First-principles data

Compound	Symmetry	Functional	Remark	Result	measured
Co₆Ge₂B	Amm2	r²SCAN	-	largest site-resolved magnetic moment 1.49 μ_B; saturation magnetization 0.00 T; magnitude of the spin polarisation of the Fermi-level density of states 0.00 %; min(E_non-FM) − EFM -11 meV per magnetic atom	-
Sr₃CoIrO₆	R-3c	r²SCAN	the magnetic order is undecided	largest site-resolved magnetic moment 2.64 μ_B; saturation magnetization 0.32 T; min(E_non-FM) − EFM -1 meV per magnetic atom	ordered moment = 3.6 μB (for Co, 4 K, neutron powder diffraction)
perovskite gadolinium chromite	-	r²SCAN	the magnetic order is undecided	largest site-resolved magnetic moment 6.85 μ_B; saturation magnetization 0.00 T; min(E_non-FM) − EFM -31 meV per magnetic atom	-
YNb₂O₆	C2/m	r²SCAN+rVV10	-	largest site-resolved magnetic moment 0.21 μ_B; saturation magnetization 0.00 T; magnitude of the spin polarisation of the Fermi-level density of states 0.00 %; min(E_non-FM) − EFM -5 meV per magnetic atom	-